Computed values

Na₂AgCl₃ [No. 139], neutral sodium monovacancy, 30 atoms/cell
functional: DFT (r2SCAN)
calculated widest gap near the Fermi level: 2.838 eV
calculated gap between filled and empty levels: 0.000 eV

In₃Ga₄PAs₆ [No. 1], neutral gallium on the indium site (next to 3 As and 1 P), 28 atoms/cell
functional: DFT (r2SCAN)
calculated widest gap near the Fermi level: 0.522 eV
calculated gap between filled and empty levels: 0.522 eV

YOCl [R-3m], S substituting for Cl, 1 in 8
functional: DD-RSH-CAM
remark: doubtful
calculated widest gap near the Fermi level: 3.252 eV

YAgHfS₄ [No. 74]
functional: DSH
calculated widest gap near the Fermi level: 2.066 eV
calculated gap between filled and empty levels: 2.066 eV

HgZnSSe [No. 17]
functional: r²SCAN+D3(BJ)-ATM
calculated widest gap near the Fermi level: 0.617 eV
calculated gap between filled and empty levels: 0.617 eV

Ca₃SiO [No. 74], sodium dopant on a calcium site (11-fold site), 1 out of 18
functional: r²SCAN+D4
calculated widest gap near the Fermi level: 0.211 eV
calculated gap between filled and empty levels: 0.000 eV
expt.: undoped Ca3SiO (Imma): band gap = 0.87 eV (powder, diffuse reflectance)

S [P3221], Cd substituting for S (site 1 of 2), 3.7% Cd
functional: GW (G₀W₀@PBEsol)
calculated widest gap near the Fermi level: 2.440 eV
calculated gap between filled and empty levels: 2.440 eV
expt.: undoped S (Fddd): band gap = 2.65 eV (298 K)

HgGeF₆ [No. 148], neutral fluorine monovacancy, 32 atoms/cell
functional: hybrid DFT (HSE06)
calculated widest gap near the Fermi level: 3.699 eV
calculated gap between filled and empty levels: 0.000 eV

Ta₂SnO₆ [No. 15], vanadium dopant on a tantalum site, 1 out of 8
functional: hybrid DFT (HSE06)
calculated widest gap near the Fermi level: 2.066 eV
calculated gap between filled and empty levels: 2.066 eV

K₂LiSb [No. 63], zinc dopant on a lithium site, 1 out of 8
functional: r²SCAN+rVV10
calculated widest gap near the Fermi level: 1.165 eV
calculated gap between filled and empty levels: 0.000 eV

In₄Se₃S [No. 164], neutral selenium monovacancy (site 2 of 3), 48 atoms/cell
functional: HSE06+D3(BJ)
calculated widest gap near the Fermi level: 1.040 eV
calculated gap between filled and empty levels: 1.040 eV

SnTiO3 [Pm], Ag substituting for Sn, 1 in 6
functional: DFT (LDA)
calculated widest gap near the Fermi level: 0.822 eV
calculated gap between filled and empty levels: 0.000 eV
expt.: undoped SnTiO3 (R-3): band gap = 1.82 eV (powder, diffuse reflectance)

AsNbO₄ [No. 7]
functional: hybrid DFT (HSE06)
calculated widest gap near the Fermi level: 3.229 eV
calculated gap between filled and empty levels: 3.229 eV

KInCl3 [R-3], Hg substituting for In (site 2 of 2), 1 in 8
functional: DFT-PBEsol
calculated widest gap near the Fermi level: 1.185 eV
calculated gap between filled and empty levels: 0.000 eV

Ga₄Se₃S [No. 31], neutral selenium on the sulfur site, 32 atoms/cell
functional: DD-PBE0
calculated widest gap near the Fermi level: 2.024 eV
calculated gap between filled and empty levels: 2.024 eV

IrPTe [No. 198], neutral phosphorus on the iridium site, 24 atoms/cell
functional: DFT (r2SCAN)
calculated widest gap near the Fermi level: 0.386 eV
calculated gap between filled and empty levels: 0.000 eV